Simulation summary

Q: What does r2SCAN+rVV10 give for hexagonal BN (+0.75% uniaxial strain along [1-100])?
A: The volume per atom is 8.9 Å3/atom.
When unstrained BN (P63/mmc) is measured, the volume is 9.04 Å³/atom (diffraction).

Q: What does r²SCAN give for AlHf4N4 [I4/m] (at 16 GPa)?
A: The volume per atom is 11.5 Å3/atom.

Q: What does BLYP give for VPd2Al [Fm-3m, cubic] (on the lattice of VNi2Al)?
A: The electronic DOS in a window of about ±0.2 eV centered on the Fermi energy is 1.068 states/eV per atom, the avg. Fermi velocity v_F is 2.388 10⁵ m/s, the spin polarization around the Fermi energy is 38.31 % and the maximum local spin moment is 1.324 μ_B.

Task: estimate the PBEsol result for TiAuAg2 [I4/mmm, tetragonal].
Answer: free-carrier plasma energy in the ab plane 3.883 eV, Drude plasma energy ħω_p along the c axis 2.286 eV, direction-averaged ρλ 14.22 10⁻¹⁶ Ω m², basal-plane resistivity scaling figure of merit (ρ_0λ) 11.47 10⁻¹⁶ Ω m², c-axis resistivity–mean free path product 27.39 10⁻¹⁶ Ω m² and ν_H 0.356